According to LDA (VWN), ZrTaN2 (No. 187) has a computed Eg of 0.00 eV.
According to HSE06@PBE, zinc-blende silicon carbide (+1% uniaxial strain parallel to [001]) has a computed Eg of 2.19 eV. Measurements on unstrained SiC (3C, F-43m) find a band gap of 2.23 eV (298 K, indirect).
According to GW (G0W0 from LDA), B1 zinc oxide has a computed Eg of 2.63 eV. Experimentally, ZnO (P63mc) has a band gap of 3.37 eV (powder, 10 K, photoluminescence).
According to DFT (PBEsol), hexagonal InGaO3 (P63/mmc) (+0.8% uniaxial strain along [0001]) has a computed Eg of 1.47 eV. In experiments on unstrained InGaO3 (β-Ga2O3 type, C2/m), the band gap is 3.3 eV (approximate).
According to DFT (PBEsol), rhombohedral antimony has a computed Eg of 0.00 eV. Experiment gives Sb (amorphous) a band gap of 0.1 eV.
According to DFT-LDA, InBN2 (No. 115) has a computed Eg of 0.91 eV.
At the DFT (PBEsol) level, zinc-blende cadmium sulfide shows a computed Eg of 1.00 eV. As measured, CdS (F-43m) has a band gap of 2.5 eV (cubic, direct).
At the PBE0 level, GaBAs2 (No. 160) shows a computed Eg of 1.73 eV.